TM run on Zr6GaSi in P-6m2, #187 finished: V/N = 19.9 Å3/atom
r²SCAN run on NbAs2 in C2/m, #12, relaxed from C2/m finished: V/N = 18.2 Å3/atom; vs experimental value: volume = 18.01 Å³/atom (295 K, diffraction)
HSE06 run on Mn2In in Cmcm, #63 (remark: not the ground state; doubtful: it relaxed to a cell whose proportions differ from the given one's by over 8%) finished: V/N = 18.9 Å3/atom
PET-MAD-S 1.6 (machine-learned potential) run on Bi2AlS4I in C2/m, #12, ε_biax = +2% in the (001) plane finished: V/N = 26.8 Å3/atom
LDA run on SiSe in Fm-3m, #225 finished: V/N = 19.2 Å3/atom
PBEsol run on Ni5Ge in C2/m, #12, ε_biax = +2% in the (100) plane finished: V/N = 11.0 Å3/atom
PET-OMat-S (machine-learned potential) run on Rh5RuAl6 in Cmmm, #65 finished: V/N = 13.5 Å3/atom
HSE06 run on BeCdSnGeP4 in I-4 finished: V/N = 21.2 Å3/atom